Simulation summary

compound & space group & case & method & remark & ΔH_f [eV/atom] & measured \\
\hline
AlBP2 & P-6m2 & - & DFT-LDA & - & 0.48 & - \\
HfO5W & #31 & - & DFT-LDA & - & -2.99 & - \\
KPbCl3 & Pm-3m & - & DFT-LDA & - & -1.52 & - \\
LuO6SeTi & #149 & - & MACE-MPA-0 (machine-learned potential) & - & -2.38 & - \\
BiSbSe3 & - & two-dimensional structure & GGA-PBEsol & - & -0.29 & - \\
zirconium disulfide & #141 & - & MACE-MPA-0 (machine-learned potential) & doubtful: it includes the strain energy of another functional's geometry & -1.41 & ZrS2 (α, P-3m1): formation enthalpy = -577.39 kJ/mol (298 K) \\
lithium zinc nitride & #14 & - & SevenNet-l3i5+D3(BJ) (machine-learned potential) & - & -0.31 & LiZnN (F-43m): formation enthalpy = -137 kJ/mol (powder, high-temperature oxide melt drop solution calorimetry) \\
Co2NbPt & #123 & - & r2SCAN+rVV10 & - & -0.28 & - \\
MoSnTe4 & #156 & - & DFT-LDA & doubtful: it includes the strain energy of another functional's geometry & 0.02 & - \\
FeNi2Pt & #216 & - & GGA-PBE & doubtful: it includes the strain energy of another functional's geometry & 0.26 & - \\
monoclinic ZrO2 & P21/c & - & MACE-MPA-0 (machine-learned potential) & - & -3.53 & formation enthalpy = -258.2 kcal/mol, or -3.732 eV/atom (baddeleyite) \\
IrNi3Si4 & Pm & - & GGA-PBE & - & -0.55 & - \\